[DD-r²SCANH] Sr2LaTaO6 in R-3: calculated band gap = 6.05 eV
[HSE06] rhombohedral La2NiTiO6 in R-3, #148 (remark: not the ground state): ΔE_f = -3.13 eV per atom
[LDA] rhombohedral Cd4Sn3Se2Te5 in R3m, #160 (remark: doubtful: it includes the strain energy of another functional's geometry): ΔE_f = -0.31 eV per atom
[LAK] rhombohedral YSc2Ga2N5 in R3m, #160: hole effective mass (harmonic mean over directions) = 0.726 mₑ
[r²SCAN+rVV10] triclinic C12H4I4O2S4 in P-1, #2, pressure: 2 GPa: unit-cell parameter a = 6.645 Å, unit cell dimension b = 7.125 Å, lattice parameter c = 9.508 Å, D_calc = 3.461 g/cc, avg. NN distance r_NN = 1.425 Å, shortest bond length from H to its first coordination sphere = 1.079 Å; vs expt.: C12H4I4O2S4 (P-1): a = 7.1, b = 7.729, c = 9.751 Å (single crystal, 300 K, synchrotron single-crystal X-ray diffraction, on the paper's own axes)
[r²SCAN] PbSnO3 in Pnma, at 6 GPa: enthalpy relative to the Fd-3m phase = -166.5 meV atom⁻¹
[r²SCAN] monoclinic Fe5Ga in C2/m, #12, ferromagnetic: calculated band gap = 0.00 eV
[r²SCAN] rhombohedral Sc3YSe3S3 in R3, #146: volume = 23.7 Å³ per atom
[r²SCAN] tetragonal NiPO4 in I4_1md, #109: maximum local spin moment = 0.982 Bohr magnetons
[r²SCAN+D3(BJ)] monoclinic VReSe4 in Cm, #8, pressure: 6 GPa: distance from Se to its farthest first-shell neighbor = 2.553 Å, ΔV/V_0 = -9.626 %
[LDA+U] cubic RbFeCl3 in Pm-3m, #221, uniaxial strain ∥ [001]: +0.75%: maximum local spin moment = 3.592 Bohr magnetons; vs expt.: unstrained RbFeCl3 (P63/mmc): ordered moment 2 μB (for Fe, 1.6 K, neutron powder diffraction)
[HSE06] VCuO2 in P63/mmc, on the lattice of ScCuO2: maximum local spin moment = 1.891 Bohr magnetons
[MACE-MPA-0 (machine-learned potential)] Sc4RhPt2Pd in R-3m: lowest optical phonon frequency at Γ (imaginary shown as negative) = 61.24 1/cm
[r²SCAN] CuPtPd4Au2 in I4/mmm: volume = 15.2 Å³ per atom
[rVV10] alpha-Bi2SeO5 in Aem2, +3.6% shear strain between [001] and [100]: m_e* = 0.64 mₑ
[GAM] tetragonal Co4InSn2Sb in I4/mmm, #139: calculated band gap = 0.00 eV
[MACE-MPA-0 (machine-learned potential)] orthorhombic CrCuNi2 in F222, #22: B_0 = 164 GPa
[PET-MAD-S 1.6 (machine-learned potential)] tetragonal AgIn3Sb2Te2 in P-4m2, #115: elastic tensor component C44 = 18.04 GPa, VRH Poisson's ratio = 0.343, longitudinal sound speed in the polycrystalline material = 3.293 km s⁻¹, v_t (polycrystal) = 1.608 km s⁻¹, Debye characteristic temperature from elastic data = 165.2 K
[PET-OMat-S (machine-learned potential)] cubic YbPt in Pm-3m, #221: volume = 20.2 Å³ per atom; vs expt.: YbPt (Pnma): volume 20.63 Å³/atom (diffraction)
[MACE-MPA-0 (machine-learned potential)] orthorhombic ordered Ba0.5Sr0.5Al2Te2Se2 in C222, #21 (remark: without LO-TO splitting): top zone-centre optical mode = 374 1/cm
[r²SCAN] orthorhombic Ti5Si in Cmmm, #65, pressure: 5 GPa: volume = 15.6 Å³ per atom
[MACE-MPA-0 (machine-learned potential)] hexagonal NiCrSb2 in P6_3/mmc, #194 (remark: not the ground state): B_0 = 59 GPa
[r²SCAN+D3(BJ)] hexagonal SbSe2 in P6_3/mmc, #194: ΔE_f = 0.02 eV per atom
[PBEsol+D3] thiogallate-type CdAl2S4: m_e* = 0.26 mₑ
[PBEsol] trigonal InAl5SbAs5 in P3m1, #156, pressure: 1 GPa: median optical transition energy = 3.950 eV
[PET-OMat-S (machine-learned potential)] MgCo6As4 in P-6m2: B_0 = 164 GPa
[r²SCAN+rVV10] ZrSeTe in P3m1, -1.2% biaxial strain in the (0001) plane: volume = 27.8 Å³ per atom
[PET-MAD-S 1.6 (machine-learned potential)] tetragonal MgAu2GeSe4 in I-42m, #121 (remark: without LO-TO splitting): top zone-centre optical mode = 276 1/cm
[PET-MAD-S 1.6 (machine-learned potential)] SrCaTi4O10 in P1, -2% biaxial strain in the (100) plane: volume = 12.6 Å³ per atom
[OFR2] TiNi4Au in F-43m, at 10 GPa: density of electronic states g(E) within roughly 0.2 eV on either side of the Fermi level = 0.601 states/eV per atom
[r²SCAN+D3(BJ)] trigonal Hf3S4SeTe in P3m1, #156, biaxially strained by -0.8% in the (0001) plane: relative change in the (0001) interplanar spacing = 0.407 %
[HSE06+D3] trigonal TiPt2S3Se3 in P3m1, #156, biaxially strained by -1.6% in the (0001) plane: calculated band gap = 0.58 eV